With r2SCAN+D3, we obtain for braunite (Mn₇SiO₁₂) (remark: D3 may have made this false) a Mn spin moment of 4.10 μ_B.

In experiments on MnCO3 (R-3c), the ordered moment is 5 μB (calcite, for Mn). Calculations on rhodochrosite (MnCO₃) (R3̄c) with revPBE+D3 (remark: D3 may have made this false) yield a Mn spin moment of 4.20 μ_B.

In the lab, MnAs (P63/mmc) shows an ordered moment of 3.4 μB (NiAs type, for Mn) and an ordered moment of 0.23 μB (NiAs type, for As, induced, antiparallel to Mn moment, neutron diffraction). With rVV10, we obtain for α-MnAs (P63/mmc) a Mn spin moment of 2.85 μ_B and an As spin moment of 0.10 μ_B.

Experiment gives MnSn2 (I4/mcm) an ordered moment of 2.3 μB (tetragonal, for Mn, neutron diffraction). With optB88-vdW, we obtain for tetragonal intermetallic MnSn₂ (I4/mcm) a Mn spin moment of 2.69 μ_B.

Experimentally, Fe2MnSi (Fm-3m) has an ordered moment of 2.3 μB (L2_1 full Heusler, for Mn, neutron diffraction). Calculations on Heusler Fe₂MnSi with r2SCAN yield a Mn spin moment of 2.75 μ_B.

With revPBE+D3, we obtain for trigonal manganese zinc arsenide Mn₂ZnAs₂ (P3̄m1) (remark: D3 may have made this false) a Mn spin moment of 3.37 μ_B.

With B3LYP, we obtain for L21 Ru₂MnGa a Mn spin moment of 3.49 μ_B.

In experiments on KMnF3 (Pm-3m), the ordered moment is 5.1 μB (perovskite, for Mn, neutron diffraction). With RPBE, we obtain for cubic KMnF₃ a Mn spin moment of 4.21 μ_B.